Calculated properties

HSE06+D3(BJ) gives I1 N1 U1 (#129) (remark: doubtful) a calculated band gap of 0.8 eV.
When CrSi2 (P6222) is measured, the band gap is 0.4 eV (hexagonal C40, quoted from earlier experiments). MS0 gives C40 CrSi2 (P6222) a calculated band gap of 0.9 eV.
LDA gives Cu3 Na1 S1 Se1 (#156) a calculated band gap of 0.5 eV.
HSE06 predicts that europium disilicide (EuSi₂) (#191) (remark: not the ground state; doubtful: it relaxed to a cell whose proportions differ from the given one's by over 8%) has a calculated band gap of 0.0 eV.
LDA gives Nb1 O7 Si2 Zr1 (#5) (using the ZrVSi₂O₇ cell parameters) (remark: doubtful: a missing or small moment may come from starting with too little spin, or none) a calculated band gap of 0.0 eV.
PBE0@PBE predicts that S1 Te1 Tl1 Y1 (#12) has a calculated band gap of 2.8 eV.
Experimentally, unstrained SiO2 (amorphous) has a band gap of 8.8 eV (photoconductivity threshold taken as the gap). r2SCAN gives β-cristobalite silicon(IV) oxide (#122) (under biaxial strain of +1.5% in the (100) plane) a calculated band gap of 6.4 eV.
HISS gives TiIr2In (I4/mmm) (on the lattice of HfIr2In) a calculated band gap of 0.0 eV.
rSCAN predicts that intermetallic IrGa (#194) has a calculated band gap of 0.0 eV.
Experimentally, AgAlTe2 (chalcopyrite, I-42d) has a band gap of 2.27 eV (300 K). HSE06 gives AgAlTe2 (R-3m) a calculated band gap of 0.0 eV.
r²SCAN+SOC predicts that intermetallic MgScPdZn (#44) has a calculated band gap of 0.0 eV.
GW (G0W0@r²SCAN) gives ordered Sr₀.₇₅Ca₀.₂₅Br₂ (#139) (-1.5% uniaxial strain parallel to [001]) a calculated band gap of 6.3 eV.
HSE06 predicts that C2 Na1 Se2 (#12) has a calculated band gap of 1.4 eV.
In the lab, unstrained BaAg2SnS4 (orthorhombic, I222) shows a band gap of 1.88 eV (single crystal). GW (G0W0@HSE06) gives BaAg₂SnS₄ (barium silver tin sulfide) (#23) (-2.4% uniaxial strain parallel to [010]) a calculated band gap of 1.7 eV.
GW (G0W0@PBEsol) gives Li₆BiSb (lithium bismuth antimonide) (#59) (2:2 superlattice) a calculated band gap of 1.0 eV.
GW (G0W0@r²SCAN) gives BaWS4 (I41/a) a calculated band gap of 3.0 eV.
WC gives SrCd₂O₃ (strontium cadmium oxide) (#65) a calculated band gap of 0.0 eV.
HSE06 predicts that VRuTaO₆ (vanadium ruthenium tantalum oxide) (#102) (remark: doubtful) has a calculated band gap of 1.1 eV.
Experiment gives unstrained InS (orthorhombic, Pnnm) a band gap of 1.9 eV. PBEsol+D3 predicts that indium(II) sulfide (InS) (#187) (using the InSe cell parameters) has a calculated band gap of 0.4 eV.
When unstrained As2Se1.5Te1.5 (alloy, amorphous) is measured, the optical gap is 0.94 eV (optical absorption edge). evGW@r²SCAN predicts that As4Se3Te3 (Cm) (-3% biaxial strain in the (100) plane, other dimensions held) has a calculated band gap of 0.5 eV.
HSE06 gives Al2 Ga1 P2 Sb1 (#44) (using the GaAl₂P₂As cell parameters) a calculated band gap of 1.4 eV.
PBEsol predicts that intermetallic Rh₂Pd₃ (#139) (using the Rh₂Ni₃ cell parameters) has a calculated band gap of 0.0 eV.
evGW0@r²SCAN predicts that ordered Mg₀.₅Zn₀.₅Se (#160) has a calculated band gap of 3.3 eV.
HSE06+D3(BJ) gives Pt2 S1 Se5 Zr1 (#156) a calculated band gap of 0.0 eV.
Measurements on Ba5Nb4O15 (P-3m1) find a band gap of 3.85 eV (layered perovskite). N12-SX gives Ba₅Nb₄O₁₅ (barium niobium oxide) (#164) a calculated band gap of 4.3 eV.
HSE06 gives Bi2 Br1 O4 Tm1 (#123) (under biaxial strain of +1.5% in the (001) plane) a calculated band gap of 0.0 eV.
HSE06 predicts that AuCuSc₂O₄ (gold copper scandium oxide) (#187) (pressure: 4 GPa) has a calculated band gap of 3.1 eV.
r2SCAN gives ordered Cd₀.₂Zn₀.₈S₀.₂Se₀.₈ (#44) a calculated band gap of 1.7 eV.
optB88-vdW gives ordered Nb₃Mo₀.₅W₁.₅ (#38) a calculated band gap of 0.0 eV.
r²SCAN+D4 predicts that Br2 Cl1 H1 K4 (#10) has a calculated band gap of 4.3 eV.
HSE06+D3 predicts that Hf2TiS6 (P-3m1) has a calculated band gap of 1.3 eV.
HSE06 predicts that ordered K₀.₅Li₀.₅I (#63) has a calculated band gap of 4.8 eV.